BeHg3S4 in I-42m was studied in HISS, where its elastic Debye temperature equals 236.4 K.
Ca₄Pt₂FeNiN₂ in I4/mmm ((001) plane strained biaxially by -1.6%) was studied in EV93, where its density of states within about 0.2 eV of the Fermi level equals 0.341 states/eV per atom, its spin polarisation near the Fermi level equals 31.36 % and its largest spin moment on one atom equals 2.240 μB.
Within optB88-vdW, SrMg5P4 in P-3m1 is found to have a theoretical band gap of 1.30 eV.
Within PBEsol, MgSn4SeTe4 in I4mm is found to have a lowest optical phonon at the zone centre (negative if imaginary) of -35.62 cm⁻¹.
B3P2Sb in Imm2 was studied in PBEsol, where its highest zone-centre vibration of the computed cell equals 789.8 cm⁻¹.
Zr4AgGa in I422 (-1.6% uniaxial strain along [100]) was studied in mBEEF, where its theoretical band gap equals 0.00 eV.
HfZr₂Co₃Zn₃In₃ in Imm2 ((001) plane strained biaxially by +0.5%) was studied in HSE06, where its volume equals 16.1 Å³ per atom.
Within AM05, tetragonal lanthanum vanadate in I4₁/amd (under uniaxial strain of +3% in the [001] direction, other dimensions fixed) is found to have a theoretical smallest direct gap of 2.958 eV.
GeTeH2 in Cm was studied in r²SCAN+rVV10, where its volume equals 24.5 Å³ per atom.
RuIrGa₂ intermetallic in Fm-3m was studied in TM (remark: doubtful), where its mean Fermi velocity equals 7.678 10⁵ m/s.
Within r2SCAN, In₂Al₅As₄Bi₃ in R3m (uniaxially strained by +0.8% along [1-100]) (remark: without LO-TO splitting) is found to have a top optical phonon of 362 cm⁻¹.
Experimentally, CoPd3 (phase not stated) has an ordered moment of 1.92 μB (for Co, neutron diffraction). Within PBEsol, CoPd₃ intermetallic in I4/mmm is found to have a density of states within about 0.2 eV of the Fermi level of 1.119 states/eV per atom, a mean Fermi velocity of 2.960 10⁵ m/s, a spin polarisation near the Fermi level of -60.78 % and a largest spin moment on one atom of 2.098 μB.
Ca₃YAl₈ intermetallic in P3m1 was studied in r2SCAN, where its energy of formation equals -0.40 eV per atom.
Within PBEsol, La₃AgO₆ (lanthanum silver oxide) in P2/m (remark: doubtful) is found to have a mean electronic relative permittivity of 5.806 and a long-wavelength refractive index (mean over directions) of 2.410.
Within optB88-vdW, CsSrH₂F in P4/mmm (cell parameters taken from CsCaH₂F) is found to have a theoretical smallest direct gap of 2.507 eV.
ZrMoTiTe6 in R3 was studied in HSE06, where its theoretical band gap equals 0.00 eV.
Within HSE06, L12 FeCu₃ (remark: not the ground state) is found to have a theoretical band gap of 0.00 eV.
Within r2SCAN, Ba3TiSe5 in I4/mcm is found to have a density of 5.063 g/cm³, a mean distance to the nearest neighbour of 2.795 Å, a lattice constant a of 8.803 Å, a lattice constant c of 14.47 Å and a mean distance from the Ti site to its 4 nearest neighbours of 2.360 Å.
HfZrSe2Te2 in P-3m1 (+1% biaxial strain in the (0001) plane) was studied in HSE12, where its density of states within about 0.2 eV of the Fermi level equals 0.124 states/eV per atom.
K₃PSe₃S in Cm was studied in r2SCAN, where its lowest optical phonon at the zone centre (negative if imaginary) equals 46.48 cm⁻¹, its mean electronic relative permittivity equals 3.632 and its long-wavelength refractive index (mean over directions) equals 1.906.
MgAl2Se4 in P-42m was studied in r²SCAN+D3(BJ), where its lattice constant a equals 5.432 Å, its lattice constant c equals 5.866 Å, its density equals 3.781 g/cm³, its mean distance to the nearest neighbour equals 2.423 Å and its shortest distance from Al to another atom equals 2.402 Å.
Sr₂SF₂ in P-3m1 was studied in PBEsol, where its volume equals 20.2 Å³ per atom.
Within PBEsol, Ti2MoAl5 in Pmm2 is found to have a density of states within about 0.2 eV of the Fermi level of 0.588 states/eV per atom, a shear modulus (Hill average) of 74.17 GPa, a Young's modulus (Hill average) of 186.8 GPa, a Poisson's ratio (Hill average) of 0.259, a longitudinal speed of sound in a polycrystal of 7.187 km/s and a transverse speed of sound in a polycrystal of 4.097 km/s.
Zr₂S₂SeTe in P3m1 was studied in rVV10, where its energy of formation equals -1.39 eV per atom.
Within PBEsol, ordered Sr₀.₅Ca₀.₅O in P4/mmm (periodic 1/1 multilayer) is found to have an energy of formation of -2.90 eV per atom.
FeMnPt₃Ni₄ intermetallic in Imm2 was studied in MACE-MPA-0 (machine-learned potential), where its energy of formation equals -0.15 eV per atom.
Within GFN1-xTB (tight binding), ordered W₀.₅Mo₀.₅S₂ in P-6m2 ((0001) plane strained biaxially by +1.5%) (remark: doubtful: it relaxed to a cell whose proportions differ from the given one's by over 8%) is found to have a volume of 17.7 Å³ per atom.
RuW2N3 in Cm was studied in r2SCAN, where its density equals 13.27 g/cm³, its mean distance to the nearest neighbour equals 2.053 Å, its lattice constant a equals 7.225 Å, its lattice constant b equals 2.824 Å, its lattice constant c equals 6.278 Å and its β of the conventional cell equals 93.83 °.
Within r2SCAN, MgGa₄ intermetallic in I4/m is found to have a density of 5.608 g/cm³, a mean distance to the nearest neighbour of 2.905 Å, a lattice constant a of 6.683 Å, a lattice constant c of 4.021 Å and a mean distance from the Ga site to its 12 nearest neighbours of 2.940 Å.
Mg₂VO₄ (magnesium vanadium oxide) in C2/m was studied in HSE06 (remark: doubtful), where its mean electron mass equals 4.87 electron masses.
Within PET-MAD-S 1.6 (machine-learned potential), IrCu3 in I4/mmm is found to have a bulk modulus of 190 GPa.
Measurements on PtS (P42/mmc) find a volume of 18.36 Å³/atom (diffraction). tetragonal platinum(II) sulfide was studied in PBEsol, where its volume equals 18.3 Å³ per atom.